Simulation summary

## rock-salt rubidium hydride, (001) biaxial strain, ε = +1.5%
PBEsol results
remark: without LO-TO splitting
highest Γ-point phonon frequency: 461 cm-1

## cubic sodium iodide (Fm-3m)
PBEsol results
remark: without LO-TO splitting
highest Γ-point phonon frequency: 118 cm-1
lab value: NaI (Fm-3m): highest zone-centre phonon 115 cm⁻¹ (film, far-infrared transmission)

## gallium(II) sulfide, sheet, both in-plane lattice constants changed by +1.2%
PBE results
remark: without LO-TO splitting
highest Γ-point phonon frequency: 340 cm-1

## tetragonal barium titanate, +0.5% [001] uniaxial strain
MACE-MPA-0 (machine-learned potential) results
remark: without LO-TO splitting
highest Γ-point phonon frequency: 560 cm-1
lab value: unstrained BaTiO3 (P4mm): highest zone-centre phonon 515 cm⁻¹ (single crystal, Raman)